Computed values

Within r2SCAN+rVV10, Cs1 I6 Na1 Pb2 (space group No. 146) is found to have a cell volume per atom of 45 Å³ per atom.
Cl5 In4 Li1 (space group No. 87) was studied in r2SCAN+rVV10, where its cell volume per atom equals 26 Å³ per atom.
SrCoPaO5 (space group C2/c) was studied in r2SCAN+U, where its cell volume per atom equals 16 Å³ per atom.
YPdPt2Ga2 (space group P-3m1) was studied in r2SCAN, where its cell volume per atom equals 17 Å³ per atom.
FrCeCuS3 (space group Cmcm) was studied in r2SCAN+rVV10, where its cell volume per atom equals 27 Å³ per atom.
Within r2SCAN, Au2 Ba1 Mg4 (space group No. 136) is found to have a cell volume per atom of 24 Å³ per atom.
Within r2SCAN, Ga1 Pd1 Rh1 Zn1 (space group No. 216) is found to have a cell volume per atom of 14 Å³ per atom.
Ca3 Ge3 Rh1 (space group No. 63) was studied in r2SCAN, where its cell volume per atom equals 22 Å³ per atom.
Ca6 Rh1 Sr1 (space group No. 15) was studied in r2SCAN, where its cell volume per atom equals 40 Å³ per atom.
Mn1 P1 Pd1 (space group No. 129) was studied in r2SCAN, where its cell volume per atom equals 13 Å³ per atom.
Within r2SCAN, Rh3Zn5 (space group Cmmm) is found to have a cell volume per atom of 13 Å³ per atom.
Within r2SCAN, Ti2Se (space group Pnma) is found to have a cell volume per atom of 16 Å³ per atom. In experiments on Ti2Se (Pnnm), the volume is 16.46 Å³/atom (diffraction).
Within r2SCAN+rVV10, C$_{4}$H$_{9}$B$_{5}$La$_{2}$O$_{15}$ (space group No. 9) is found to have a cell volume per atom of 10 Å³ per atom. Experiment gives it a volume of 10.03 Å³/atom (293 K, diffraction).
Eu1 Ni5 (space group No. 191) was studied in r2SCAN, where its cell volume per atom equals 14 Å³ per atom. Experimentally, it has a volume of 13.71 Å³/atom (diffraction).
Cl8 Li3 Ru1 (space group No. 21) was studied in r2SCAN, where its cell volume per atom equals 23 Å³ per atom.
Within r2SCAN, Ga5 Sn1 (space group No. 65) is found to have a cell volume per atom of 20 Å³ per atom.